Computed values

Compound & Symmetry & System & Theory & Remark & Result & lab value \\
\hline
LaPdSiN & P4/nmm, no. 129 & - & PET-OMat-S (machine-learned potential) & without LO-TO splitting & highest optical phonon frequency at Γ 761 cm⁻¹ & - \\
Al₃As₂Sb & Imm2, no. 44 & - & revTPSS & - & average electron effective mass 0.31 m_e & - \\
alpha-CF₄ & C2/c, no. 15 & external pressure of 2 GPa & HSE06+D3 & without LO-TO splitting & highest optical phonon frequency at Γ 1347 cm⁻¹ & - \\
TlK₂InCl₄ & P2/m, no. 10 & - & PBEsol & - & min. optical phonon freq. at Γ (imag. as negative) 32.53 cm⁻¹; ε_∞ (isotropic average) 3.357; long-wavelength refractive index n_∞ averaged over polarisation directions 1.832 & - \\
InAl₅AsSb₅ & P3m1, no. 156 & - & PBEsol & - & min. optical phonon freq. at Γ (imag. as negative) 29.97 cm⁻¹ & - \\
Ta₂RhCu & P4/mmm, no. 123 & - & HSE06 & - & atomic volume 15.3 Å3/atom & - \\
Ca₄La₂AlInO₂ & I4/mmm, no. 139 & - & LDA & - & density of electronic states g(E) within roughly 0.4 eV on either side of the Fermi level 0.380 states/eV per atom; highest Γ-point phonon frequency of the simulation cell 329.7 cm⁻¹ & - \\
Sc₃TiAu₄ & P4/mmm, no. 123 & - & r2SCAN & - & density 10.69 g/cm3; average nearest-neighbour interatomic distance 2.892 Å; lattice parameter a 3.375 Å; cell length c 13.23 Å; average distance from the Au site to its first coordination shell 3.086 Å & - \\
TaW₅Ti₂ & I4/mmm, no. 139 & - & PBEsol & - & density of electronic states g(E) within roughly 0.2 eV on either side of the Fermi level 1.033 states/eV per atom; modulus of rigidity (Hill average) 70.82 GPa; VRH Young's modulus 194.1 GPa; second-order elastic constant C11 356.5 GPa; second-order elastic constant C12 183.3 GPa; second-order elastic constant C13 203.3 GPa & - \\
V₄CN₃ & P2/m, no. 10 & - & LDA & - & density of electronic states g(E) within roughly 0.2 eV on either side of the Fermi level 0.553 states/eV per atom & - \\
Zr₃IrRh₂Zn₃ & P-62m, no. 189 & - & PBEsol & without LO-TO splitting & highest optical phonon frequency at Γ 228 cm⁻¹ & - \\
Ca₂CdSnN & P4/mmm, no. 123 & - & AM05 & doubtful: it includes the strain energy of another functional's geometry & formation enthalpy -0.49 eV per atom & - \\
MgVO₂ & C2/m, no. 12 & - & MACE-MPA-0+D3(BJ) (machine-learned potential) & - & B_0 183 GPa & - \\
PdIn & Pm-3m & +2.25% uniaxial strain along [111], other dimensions held & r2SCAN & - & density of electronic states g(E) within roughly 0.2 eV on either side of the Fermi level 0.323 states/eV per atom; ⟨v_F⟩ 10.86 10⁵ m/s; strain energy 4.933 meV/atom; axial stress under uniaxial loading (tensile positive) 4.148 GPa & - \\
NO₂ & Im-3, no. 204 & external pressure of 2 GPa & DD-RSH-CAM & - & theoretical band-gap energy 7.49 eV & - \\
L12 CrPt3 & Pm-3m & - & SCAN & doubtful: it includes the strain energy of another functional's geometry & formation enthalpy -0.45 eV per atom & - \\
RbLaPbF₆ & P3, no. 143 & - & SevenNet-0 (machine-learned potential) & - & formation enthalpy -3.24 eV per atom & - \\
MgLa₂GeO₆ & R-3, no. 148 & external pressure of 10 GPa & PBE0 & without LO-TO splitting & highest optical phonon frequency at Γ 795 cm⁻¹ & - \\
HfNb2C3 & P-3m1 & - & SevenNet-l3i5 (machine-learned potential) & without LO-TO splitting & highest optical phonon frequency at Γ 585 cm⁻¹ & - \\
Zn₂Cd₂Se₃Te & Pm, no. 6 & - & PET-OMat-S (machine-learned potential) & - & atomic volume 28.2 Å3/atom & - \\
Cs₂Ag₂ZrS₃Se & P1, no. 1 & - & r2SCAN & - & theoretical minimum vertical band gap 2.895 eV & - \\
Hg₃S₂Se & Imm2, no. 44 & constrained to the Cd₃S₂Se lattice & r2SCAN & without LO-TO splitting & highest optical phonon frequency at Γ 280 cm⁻¹ & - \\
orthorhombic NiGe & - & uniaxially strained by +1% along [001] & HSEsol & - & atomic volume 12.8 Å3/atom & unstrained NiGe (Pnma): volume = 13.40 Å³/atom (diffraction) \\
MgPb₂SnTe₃S & Pm, no. 6 & - & PBEsol & - & Debye temperature from elastic constants 184.8 K & - \\